DFT results

When triclinic Hf3SnO8 (space group P-1, triclinic) is calculated with DFT-HSE06, the volume per atom is 12 Å³ per atom.
Experimentally, BaCaAlF7 (P2/c) has a volume of 13.59 Å³/atom (293 K, diffraction). When monoclinic BaCaAlF7 (space group P2/c, monoclinic) is calculated with r2SCAN+rVV10, the volume per atom is 13 Å³ per atom.
Experiment gives V3O5 (P2/c) a volume of 10.24 Å³/atom (diffraction). When Magnéli phase trivanadium pentoxide (space group P2/c, monoclinic) is calculated with r2SCANh, the volume per atom is 10 Å³ per atom.
When Ag26HgF27 (space group Fm-3m) is calculated with DFT-r2SCAN, the volume per atom is 15 Å³ per atom.
We ran DFT-r2SCAN on monoclinic YRh3P2 (space group C2/m, monoclinic) and found that its volume per atom is 15 Å³ per atom.
We ran r2SCAN+rVV10 on orthorhombic CuHg2GaTe4 (space group Pmn21, orthorhombic) and found that its volume per atom is 31 Å³ per atom.
We ran r2SCAN+rVV10 on orthorhombic Ho3SnSe2 (space group Immm, orthorhombic) and found that its volume per atom is 25 Å³ per atom.
When rhombohedral Li2Cu3Zn (space group R-3m, rhombohedral) is calculated with DFT-r2SCAN, the volume per atom is 14 Å³ per atom.
When tetragonal Ti4TaGe3 (space group I4/mcm, tetragonal) is calculated with DFT-r2SCAN, the volume per atom is 16 Å³ per atom.
When orthorhombic Er2InTe (space group Cmcm, orthorhombic) is calculated with DFT-r2SCAN, the volume per atom is 28 Å³ per atom.
We ran DFT-r2SCAN on monoclinic Sr2Y2O5 (space group C2/m, monoclinic) and found that its volume per atom is 16 Å³ per atom.
When Gd3ScO6 (space group Ia-3) is calculated with DFT-r2SCAN, the volume per atom is 15 Å³ per atom.
When tetragonal Zr3Ga (space group I-4, tetragonal) (ISPIN = 1) is calculated with DFT-r2SCAN, the volume per atom is 21 Å³ per atom.
We ran DFT-r2SCAN on monoclinic Hf18SiC12O5 (space group Cm, monoclinic) (ISPIN = 1) and found that its volume per atom is 13 Å³ per atom.
We ran DFT-r2SCAN on orthorhombic TiMoSi (space group Pnma, orthorhombic) and found that its volume per atom is 15 Å³ per atom.
We ran r2SCANh on triclinic Li16Tl15CuZn16S32 (space group P1, triclinic) and found that its volume per atom is 21 Å³ per atom.
When tetragonal AgHg8Cd23Te32 (space group P-42m, tetragonal) is calculated with r2SCAN+rVV10, the volume per atom is 34 Å³ per atom.
When Zr15GeO32 (space group P1) is calculated with DFT-r2SCAN, the volume per atom is 12 Å³ per atom.
When orthorhombic SmInS3 (space group Pmc21, orthorhombic) is calculated with DFT-HSE06, the volume per atom is 23 Å³ per atom.
Experiment gives Ba2Nd2Fe4O11 (Pmna) a volume of 12.74 Å³/atom (diffraction). We ran r2SCAN+U on orthorhombic Ba2Nd2Fe4O11 (space group Cmmm, orthorhombic) and found that its volume per atom is 13 Å³ per atom.
Experimentally, PrTa3O9 (P21/m) has a volume of 12.88 Å³/atom (diffraction). We ran DFT-r2SCAN on monoclinic PrTa3O9 (space group P21/m, monoclinic) and found that its volume per atom is 13 Å³ per atom.
We ran DFT-r2SCAN on LaPdHg (space group P-62m) and found that its volume per atom is 24 Å³ per atom.
When orthorhombic BaPd5Sn3 (space group Cmcm, orthorhombic) (ISPIN = 1) is calculated with DFT-r2SCAN, the volume per atom is 22 Å³ per atom.
We ran DFT-r2SCAN on tetragonal Ti2CrB2 (space group P4/mbm, tetragonal) and found that its volume per atom is 11 Å³ per atom.